Calculated properties

Q: What does SevenNet-l3i5+D3(BJ) (machine-learned potential) give for monoclinic NaLi₇O₄ (Cm)?
A: The formation energy is -1.8 eV/atom.

Q: What does DFT-PBEsol give for monoclinic Nb₂O₂F₃ (C2/c) (+3% isotropic strain within the (001) plane)?
A: The strain normal to the (001) plane is -2.997 %.

Q: What does DFT-PBEsol give for CdPO3 (R3) (+1.2% uniaxial strain along [0001]) (remark: doubtful)?
A: The hole mass (harmonic mean over directions) is 5.416 m_e.

Q: What does DFT-PBEsol give for rhombohedral GeSe (-1% isotropic strain within the (0001) plane) (remark: without LO-TO splitting)?
A: The highest zone-center phonon frequency is 124 cm-1.
As measured, unstrained GeSe (gamma, hexagonal layered, P63mc) has a highest zone-centre phonon of 269 cm⁻¹ (Raman spectroscopy).

Task: estimate the PW91 result for tetragonal Zr₂GeSiO₈ (I4̄) (uniaxial strain ε = +1.2% along [110]).
Answer: volume 10 Å³/atom

Task: estimate the GFN1-xTB (tight binding) result for WMoS4 (C2/m) (at 3 GPa).
Answer: volume 17 Å³/atom

Q: What does DFT-HSE06 give for rhombohedral MgS (R3m)?
A: The computed smallest direct gap is 4.555 eV.

Task: estimate the vdW-DF-cx result for monoclinic MnSnTa₂O₈ (C2/m) (in the ferromagnetic phase).
Answer: net magnetic moment 0.4 μB/atom

Task: estimate the DFT-PBEsol result for GaAs.
Answer: bulk modulus 69 GPa
When it is measured, the bulk modulus is 75.5 GPa (zincblende, 300 K).

Q: What does DFT-PBEsol give for ScTiAl2O6 (P-3m1)?
A: The formation energy is -3.2 eV/atom.

Q: What does PET-OMat-S (machine-learned potential) give for hexagonal ZrPd₆Ge₃Si₃ (P6̄m2)?
A: The formation energy is -0.4 eV/atom.

Task: estimate the DFT-r2SCAN result for PrCrTeO6 (P-31c) (remark: 4f levels left out).
Answer: computed gap between filled and empty bands at the mesh's k-points, which can be wider than the band gap (0 if under 0.1 eV) 2.37 eV